DFT results

We ran r2SCANh on Gd3CuO6 (space group P-1) and found that its computed minimum direct energy gap is 2.21 eV, its computed Eg (with SOC) is 1.87 eV, its crystal density is 7.88 g/cc and its energy relative to competing phases is 24 meV/atom.
We ran HSE06 hybrid DFT on Na2AuAs (space group Cmcm, orthorhombic) and found that its computed minimum direct energy gap is 0.81 eV.
We ran HSE06 hybrid DFT on Ca2CuAlSe4 (space group I-42m, tetragonal) and found that its computed minimum direct energy gap is 2.58 eV and its computed Eg (with SOC) is 2.36 eV.
When MgBeTe2 (space group I-42d, tetragonal) is calculated with PBE0, the computed minimum direct energy gap is 3.51 eV, the crystal density is 4.35 g/cc and the energy relative to competing phases is 40 meV/atom.
When chalcopyrite CuBSe2 is calculated with HSE06 hybrid DFT, the computed minimum direct energy gap is 2.39 eV.
When Sc2GeO5 (space group C2/c) is calculated with HSE06 hybrid DFT, the computed minimum direct energy gap is 6.16 eV.
When Y3GaO6 (space group Cmc21, orthorhombic) is calculated with HSE06 hybrid DFT, the computed minimum direct energy gap is 5.57 eV and the computed Eg (with SOC) is 5.44 eV. When Y3GaO6 (Cmc21) is measured, the band gap is 5.49 eV (powder, UV-visible absorption).
We ran HSE06 hybrid DFT on MnGa2S4 (space group I-4, tetragonal) and found that its computed minimum direct energy gap is 3.52 eV and its computed Eg (with SOC) is 3.52 eV. In experiments on it, the band gap is 3.47 eV (single crystal, in the basal plane, spectroscopic ellipsometry) and the band gap is 3.75 eV (single crystal, along c, spectroscopic ellipsometry).
We ran HSE06 hybrid DFT on As2OS2 (space group P-1, triclinic) and found that its computed minimum direct energy gap is 2.13 eV.
We ran HSE06 hybrid DFT on Nd2O2(CO3) (space group Cmcm, orthorhombic) (remark: 4f levels left out) and found that its computed minimum direct energy gap is 5.53 eV and its computed Eg (with SOC) is 5.52 eV.
We ran HSE06 hybrid DFT on SrSn3Te4 (space group Pm, monoclinic) and found that its computed minimum direct energy gap is 0.57 eV.
We ran r2SCAN+U on langasite Ba3Fe3NbSi2O14 and found that its computed minimum direct energy gap is 3.12 eV and its computed Eg (with SOC) is 2.92 eV.